DFT results

mBJ predicts that Ba4Zn2PNAs2 [Pm] (-1.5% biaxial strain in the (001) plane, other dimensions held) has a calculated band gap of 1.1 eV.

evGW0@r²SCAN predicts that GeSe2 [#122] (in the GeS2 lattice) has a calculated band gap of 1.9 eV. Measurements on unstrained GeSe2 (amorphous, glass) find an optical gap of 2.24 eV (approximate).

hybrid DFT (HSE06) predicts that WPo3Se8 [R-3m] has a calculated band gap of 0.0 eV.

DFT (LDA) predicts that MgGa2HfO6 [R3] (+3% uniaxial strain along [0001]) has a calculated band gap of 3.3 eV.

r²SCAN-L gives WPdNi6 [#123] a calculated band gap of 0.0 eV.

DFT-PBEsol gives Rb3Ag3As2 [#166] (in the K3Ag3As2 lattice) a calculated band gap of 1.1 eV.

hybrid DFT (HSE06) predicts that La3Y2ScO9 [#156] has a calculated band gap of 4.8 eV.

hybrid DFT (HSE06) gives SrMnNiGe2 [#22] (I-4m2 ordering) a calculated band gap of 0.0 eV.

hybrid DFT (HSE06) gives ullmannite-type IrBiS (ε = -3.6% along [001], all other strain components zero) a calculated band gap of 1.5 eV.

LAK gives KLaHf2O6 [#38] (input structure: Amm2 (No. 38)) a calculated band gap of 4.3 eV.

DFT-PBEsol gives CaLaAlSn [#38] (in the CaLaGaSn lattice) a calculated band gap of 0.0 eV.

PBEsol+SOC gives LuOs2Ge2 [#139] a calculated band gap of 0.0 eV.

HLE16 predicts that Al6S2OSe6 [#44] has a calculated band gap of 3.4 eV.

LDA (VWN) gives lakargiite (CaZrO3) a calculated band gap of 3.9 eV.

DFT-PBEsol predicts that Sr2AgHgBi2 [#156] has a calculated band gap of 0.0 eV.

WC predicts that Cu3AgCd2Si2S8 [#5] has a calculated band gap of 0.8 eV.

OFR2 gives HfRh5 [#65] (at a pressure of 2 GPa) a calculated band gap of 0.0 eV.

DFT (r2SCAN) predicts that Mg6Ag2Ga [P-3m1] has a calculated band gap of 0.0 eV.

hybrid DFT (HSE06) predicts that LuZrBi [P4/nmm] has a calculated band gap of 0.0 eV.

DD-RSH-CAM gives AgCd2GaS4 [Pmn21] (-4.5% biaxial strain in the (001) plane) a calculated band gap of 2.4 eV. Experimentally, unstrained AgCd2GaS4 (Pmn21) has a band gap of 2.28 eV (single crystal, 297 K, optical absorption edge).

rVV10 gives MoSe3 [#63] a calculated band gap of 0.0 eV.

rev-vdW-DF2 gives In2O2ClBr [Pmm2] (on the lattice of Tl2O2ClBr) a calculated band gap of 1.7 eV.

hybrid DFT (HSE06) predicts that CrRuPd6 [#123] has a calculated band gap of 0.0 eV.

HISS predicts that Ca2MgPt4Ge3 [#115] (-1% (110) biaxial strain) has a calculated band gap of 0.0 eV.